Calculated properties

According to r²SCAN, In4Al2P3Sb3 (space group P3m1) has a volume of 28 Å3/atom.
According to r2SCAN+D3(BJ), N (space group Immm) (at 6 GPa) has a volume of 13 Å3/atom.
At the HSE level, V4CoZn (space group P4/mmm) (remark: doubtful: the reference from which the result counts may be unsound) shows an E_f of 0.1 eV per atom.
According to HSE, SrMgGa4 (space group P-6m2) has a min. optical phonon freq. at Γ (imag. as negative) of 82.33 cm^-1.
According to GGA-PBEsol, CaAuLi (space group Imm2) has a N(E) within ~0.2 eV of EF of 0.478 states/eV per atom, a modulus of rigidity (Hill average) of 15.23 GPa, a Hill-averaged Young's modulus of 40.90 GPa, a VRH Poisson's ratio of 0.342, a polycrystalline longitudinal elastic wave velocity vl of 3.166 km/s and a transverse elastic wave velocity in the polycrystal of 1.550 km/s.
At the HSE12s level, LaMgNi2Ga2 (space group C2/m) shows a N(E) within ~0.4 eV of EF of 0.494 states/eV per atom.
According to PET-OMAD-S (machine-learned potential), LaAu4 (space group I4/mmm) has a modulus of rigidity (Hill average) of 10.22 GPa, a Hill-averaged Young's modulus of 29.72 GPa, a C11 of 144.4 GPa, a C12 of 108.4 GPa, a C13 of 79.97 GPa and a C33 of 136.5 GPa.
In the lab, unstrained CuBS2 (I-42d) shows a band gap of 3.61 eV (powder, UV-Vis diffuse reflectance). At the HISS level, CuBS2 (space group I-42d) ((100)-plane biaxial strain: +2.25%, cell clamped out of plane) shows a calculated bandgap energy of 3.4 eV.
In experiments on W (Im-3m), the volume is 15.85 Å³/atom (298 K, diffraction). According to r²SCAN, W (space group Cccm) has a volume of 16 Å3/atom.
At the rigid-ion Morse (force field) level, Mg3ZnO4 (space group Pmmm) (-1.2% biaxial strain parallel to (001)) shows an elastic strain energy of 3.026 meV per atom and an average in-plane stress (σxx + σyy)/2 (tensile > 0) of -4.365 GPa.
According to rev-vdW-DF2, Sc6Ga2O (space group Fm-3m) has a N(E) within ~0.2 eV of EF of 1.037 states/eV per atom.
In the lab, Al0.8In0.2N (alloy, P63mc) shows a band gap of 4.24 eV (film, along c, 300 K, spectroscopic ellipsometry). According to BLYP+D3, InAl4N5 (space group Imm2) (-3% biaxial strain parallel to (001)) has a calculated minimum direct band gap of 2.509 eV.